DFT results

MACE-MPA-0 (machine-learned potential) run on Sc5Sb4Se (Immm) (remark: without LO-TO splitting) finished: highest optical phonon frequency at Γ = 217 cm⁻¹
DFT (PBEsol) run on Fe9Ge (C2/m, No. 12) finished: net magnetization = 2.0 μ_B/atom
MACE-MPA-0 (machine-learned potential) run on LaRhSi2 (Cmcm), +2% uniaxial strain along [010] finished: volume = 20 Å^3/atom
SG4 run on In2Ga5P5Sb2 (R3m, No. 160) finished: volume = 24 Å^3/atom
DFT (r2SCAN) run on FrKMnF5 (Pmmm, No. 47), +3.6% [001]/[100] shear strain finished: largest on-site spin moment = 3.408 μB, energy relative to the unstrained structure = 1.246 meV per atom, shear stress σs = 0.566 GPa
rev-vdW-DF2 run on LuCu3P2 (P-3m1) finished: volume = 15 Å^3/atom
DFT (r2SCAN) run on ordered Sr0.5Ca0.5N2 (C2, No. 5), at 8 GPa finished: volume = 13 Å^3/atom
rSCAN run on bismuth monotelluride (P63/mmc, No. 194) finished: ΔHf = 0.1 eV/atom [experiment: BiTe (P-3m1): formation enthalpy = -34 kJ/mol, or -0.1762 eV/atom (298 K, EMF of concentration cells)]